First-principles data

Compound	Symmetry	Method	Result	measured
indium bromide (InBr)	Cmcm, orthorhombic	rev-vdW-DF2	V/N 32.2 Å^3/atom	volume = 32.67 Å³/atom (diffraction)
empressite (AgTe)	-	optB86b-vdW	V/N 25.8 Å^3/atom	volume = 25.74 Å³/atom (diffraction)
α-P4S3	-	vdW-DF3-opt2	cell parameter a 10.337 Å; lattice parameter b 9.456 Å; lattice constant c 13.488 Å	a = 10.456, b = 9.548, c = 13.625 Å (diffraction, on the paper's own axes)
Ag2MoI4O14	C2/c, monoclinic	BEEF-vdW	V/N 16.6 Å^3/atom	volume = 14.80 Å³/atom (293 K, diffraction)